Calculated properties

Task: estimate the GGA-PBE result for δ3-MoN ((0001) in-plane biaxial strain of +1.2%).
Answer: cell volume per atom 10.3 Å³ per atom
Experiment gives unstrained MoN (P63mc) a volume of 10.01 Å³/atom (diffraction).

Q: What does PBE+U give for CsRb2Mn3F9 [P63/mmc]?
A: The cell volume per atom is 17.1 Å³ per atom.

Task: estimate the PET-OMAD-S (machine-learned potential) result for Cu3GaN [Pm-3m] (2.5 GPa).
Answer: cell volume per atom 11.8 Å³ per atom

Task: estimate the SevenNet-l3i5 (machine-learned potential) result for full-Heusler Ni2MnSn.
Answer: cell volume per atom 13.8 Å³ per atom
Measurements on Ni2MnSn (Fm-3m) find a volume of 13.85 Å³/atom (diffraction).

Q: What does PET-OMAD-S (machine-learned potential) give for Y2Al2GeSi [Amm2] (16 GPa)?
A: The cell volume per atom is 16.9 Å³ per atom.

Q: What does PET-OMAD-S (machine-learned potential) give for InBN2 [P-6m2]?
A: The cell volume per atom is 11.5 Å³ per atom.

Q: What does MACE-MPA-0 (machine-learned potential) give for CeNO4 [Cmcm] (-3% uniaxial strain along [100])?
A: The cell volume per atom is 17.1 Å³ per atom.

Task: estimate the rev-vdW-DF2 result for Sn2SSe3 [P3m1].
Answer: cell volume per atom 25.5 Å³ per atom

Q: What does r2SCAN+rVV10 give for Ga2InB3N6 [R3] (at 3 GPa)?
A: The cell volume per atom is 10.9 Å³ per atom.

Task: estimate the LAK result for PdAuSn2 [P-3m1].
Answer: cell volume per atom 22.9 Å³ per atom

Q: What does GFN1-xTB (tight binding) give for ordered AlP0.5As0.5 [R3m] ((0001) in-plane biaxial strain of +0.75%)?
A: The cell volume per atom is 21.7 Å³ per atom.

Task: estimate the CHGNet 0.3.0 (machine-learned potential) result for Bi-II (remark: doubtful).
Answer: cell volume per atom 33.9 Å³ per atom
Measurements on Bi (R-3m) find a volume of 35.38 Å³/atom (diffraction).